DFT-r2SCAN predicts that Ac2(CN2)NI [Cmmm] has a nearest neighbours (C–N) of 1.23 Å, a nearest neighbours (Ac–N) of 2.45 Å and a nearest neighbours (Ac–I) of 3.39 Å.
r²SCAN+rVV10 predicts that rhombohedral TeSe<sub>2</sub> [R-3m, rhombohedral] has an electron mass (in the ab plane) of 0.10 m_e and an electron mass (along c) of 0.13 m_e.
DFT-r2SCAN predicts that Ba2Pd(PO4)2 [C2/m] has a field gradient Vzz (Ba) of -5.33 ×10²¹ V/m², a field gradient's asymmetry (Ba) of 0.87, a quadrupole coupling size (Ba) of 30.4 MHz, a highest NQR line (Ba) of 17.0 MHz, a field gradient Vzz (P) of -2.19 ×10²¹ V/m² and a field gradient's asymmetry (P) of 0.81.
DFT-r2SCAN predicts that monoclinic Ca<sub>8</sub>Ga<sub>2</sub>Sn [C2/m, monoclinic] has a resistivity times mean free path along worst axis of 57.1 ×10⁻¹⁶ Ω m² and a spin polarisation of current of 48 %.
DFT-r2SCAN predicts that hexagonal Ta<sub>4</sub>GeC<sub>2</sub>Sb [P-6m2, hexagonal] has a colour CIELAB (L*) of 77, a colour CIELAB (a*) of 3, a colour CIELAB (b*) of 3 and a colour CIELAB (C*) of 4.
r²SCAN+rVV10 predicts that triclinic Tl<sub>2</sub>CdZnBr<sub>6</sub> [P1, triclinic] has a nearest neighbours (Zn–Br) of 2.36 Å, a nearest neighbours (Cd–Br) of 2.55 Å and a nearest neighbours (Tl–Br) of 3.19 Å.
DFT-r2SCAN predicts that tetragonal Sr<sub>2</sub>NiPt<sub>3</sub>Si<sub>4</sub> [P-4m2, tetragonal] has a states at Fermi level with spin-orbit coupling of 0.47 per eV per atom.
r²SCAN+rVV10 predicts that monoclinic Cs<sub>4</sub>Ge(P<sub>2</sub>S<sub>6</sub>)<sub>2</sub> [C2/c, monoclinic] has an electrons per atom (filled shells, Cs 5p) of 6.0, a band centre from the valence band top (filled shells, Cs 5p) of -7.10 eV, an electrons per atom (filled shells, Ge 4s) of 1.2, a band centre from the valence band top (filled shells, Ge 4s) of -10.28 eV, an electrons per atom (filled shells, Ge 4p) of 2.2 and an electrons per atom (filled shells, P 3p) of 2.9.
DFT-r2SCAN gives tetragonal V<sub>2</sub>Pt<sub>9</sub>Al [P4/mmm, tetragonal] a resistivity times mean free path along worst axis of 29.4 ×10⁻¹⁶ Ω m².
r²SCAN+rVV10 gives monoclinic Tl<sub>3</sub>DyBi<sub>2</sub>Se<sub>6</sub> [C2/m, monoclinic] an electron density of states mass of 0.30 m_e, an effective density of conduction states at 300 K of 4.2e+18 per cm³, a distance to the next conduction band of 0.79 eV, a hole mass of 0.79 m_e, a hole density of states mass of 0.99 m_e and an effective density of valence states at 300 K of 2.5e+19 per cm³.
DFT-HSE06 predicts that monoclinic chromium niobate [C2/m, monoclinic] has a calculated least direct gap of 3.66 eV. When CrNbO4 (alloy, P42/mnm) is measured, the band gap is 2.39 eV (UV-vis diffuse reflectance).
DFT-r2SCAN predicts that tetragonal HfMnIrAl [I-4m2, tetragonal] has a magnetic moment of 0.00 μB/atom.